Computed values

PET-OMat-S (machine-learned potential) run on AgIn (P4/mmm), started as Cmmm finished: formation energy = 0.00 eV atom⁻¹
PET-OMat-S (machine-learned potential) run on PdTeSe (C2/m), +0.75% uniaxial strain along [010] finished: mean atomic volume = 23.0 A^3/atom
PET-OMAD-S (machine-learned potential) run on WMoO6 (P4/mmm), at 12 GPa finished: mean atomic volume = 13.1 A^3/atom
r2SCAN meta-GGA run on ordered K0.5Na1.5Ga3 (I4mm, no. 107) finished: lattice parameter a = 5.960 Å, c = 13.65 Å, density ρ = 3.607 g/cc, average distance from each atom to its closest neighbor = 2.779 Å, shortest Na–X distance (X in the first shell) = 3.103 Å, first-shell Na bond distance (max.) = 3.713 Å
r2SCAN meta-GGA run on Ge5Si (I-4m2, no. 119) finished: computed minimum direct band gap = 0.741 eV
PET-MAD-S 1.6 (machine-learned potential) run on alpha-Si3N4 (P31c) finished: incompressibility = 225 GPa [lab value: bulk modulus = 228.5 GPa (powder, 295 K, X-ray diffraction under static compression to 48 GPa)]
DFT-LDA run on CuAuRe2O8 (I-4, no. 82) (remark: doubtful: it includes the strain energy of another functional's geometry) finished: formation energy = -1.26 eV atom⁻¹
vdW-DF-cx run on KTaO3 (Pm-3m), started as R3c (remark: doubtful: it includes the strain energy of another functional's geometry) finished: energy per atom referenced to the Pnma structure = -283.2 meV per atom
r2SCAN+SOC run on CsYAg8 (C2/m, no. 12) (remark: doubtful: it includes the strain energy of another functional's geometry) finished: formation energy = 0.07 eV atom⁻¹
AM05 run on ordered Mg0.4Zn0.6O (Cm, no. 8), -0.5% biaxial strain in the (001) plane finished: me* = 0.25 mₑ
PET-MAD-S 1.6 (machine-learned potential) run on ordered Sc0.5In0.5N (R-3m, no. 166) finished: formation energy = -1.08 eV atom⁻¹
DFT (PBE) run on ordered Ga0.5Al0.5As0.5Sb0.5 (R3m, no. 160), +0.8% biaxial strain in the (0001) plane finished: mean atomic volume = 27.4 A^3/atom